{"formula": "YRu2GeSi", "sg": "I4mm, #107", "case": "ε_biax = +3% in the (001) plane, all other strains zero", "xc": "DFT-PBEsol", "energy difference ΔE with respect to the unstrained lattice [meV/atom]": 32.53, "average in-plane stress (tensile positive) [GPa]": 9.860}
{"formula": "TaRuAs", "sg": "F-43m, #216", "xc": "MS-B86bl", "V/N [Å³ per atom]": 17}
{"formula": "TiFeO3", "sg": "Amm2", "xc": "DFT-r2SCAN", "remark": "doubtful: the run may have ended in a false, metastable or unconverged electronic or spin state; without LO-TO splitting", "highest Γ-point phonon frequency [cm^-1]": 625, "experiment": "TiFeO3 (ilmenite, R-3): highest zone-centre phonon 681.7 cm⁻¹ (300 K, Raman spectroscopy)"}
{"formula": "CaLiScIn", "sg": "F-43m, #216", "xc": "DFT-HSE06", "formation enthalpy [eV/atom]": -0.3}
{"formula": "VIrPd", "sg": "P6_3/mmc, #194", "xc": "SevenNet-0 (machine-learned potential)", "formation enthalpy [eV/atom]": -0.2}
{"formula": "Hf2LiGa", "sg": "Fm-3m, #225", "xc": "vdW-DF3-opt2", "V/N [Å³ per atom]": 17}
{"formula": "Cd2MgSeTe2", "sg": "Imm2, #44", "xc": "revTPSS", "me* [mₑ]": 0.11}
{"formula": "Pb3Ge2HgTe6", "sg": "C2/m, #12", "xc": "DFT-PBEsol", "average nearest-neighbor distance at the 6-coordinate Ge site [Å]": 2.978}
{"formula": "AlB2-type niobium diboride", "xc": "PBEsol+DMFT", "maximum dynamically screened moment of a d shell in the paramagnetic state [Bohr magnetons]": 0.000, "max. d-shell μ_inst [Bohr magnetons]": 1.678, "effective mass enhancement": 1.064}
{"formula": "CaAuF5", "sg": "P-1", "case": "+0.5% biaxial strain in the (001) plane", "xc": "DFT-r2SCAN", "energy difference ΔE with respect to the unstrained lattice [meV/atom]": 0.156, "average in-plane stress (tensile positive) [GPa]": 0.298}
{"formula": "NbCo4Al", "sg": "F-43m", "xc": "SG4", "calculated energy gap [eV]": 0.0}
{"formula": "KTlCu2Br4", "sg": "I222, #23", "xc": "DFT-r2SCAN", "mass per unit volume [g/cc]": 4.675, "average nearest-neighbor distance ⟨dNN⟩ [Å]": 2.523, "a-axis length [Å]": 7.838, "b [Å]": 7.844, "c lattice constant [Å]": 7.975, "mean nearest-neighbour (NN) separation for bromine [Å]": 2.262}